DFT results

1. SnIn2HgMg2 in Pm: MACE-MPA-0 (machine-learned potential) compression modulus 38 GPa
2. Zn2CdSTe2 in Cm: Stillinger-Weber (force field) compression modulus 68 GPa
3. RuCo in P63/mmc: MACE-MPA-0 (machine-learned potential) compression modulus 250 GPa
4. TaMoO4 in P21/c: MACE-MPA-0 (machine-learned potential) compression modulus 227 GPa
5. rocksalt CrN in Fm-3m: PBE (remark: not the ground state) compression modulus 206 GPa; vs experiment: bulk modulus 257 GPa (powder, 300 K, synchrotron X-ray diffraction in a large-volume press)
6. WMo3S7Te in P3m1: MACE-MPA-0+D3(BJ) (machine-learned potential) compression modulus 64 GPa
7. CdHgTe2 in P3m1: PBEsol compression modulus 41 GPa
8. PtZrGe in F-43m: PET-MAD-S 1.6 (machine-learned potential) compression modulus 143 GPa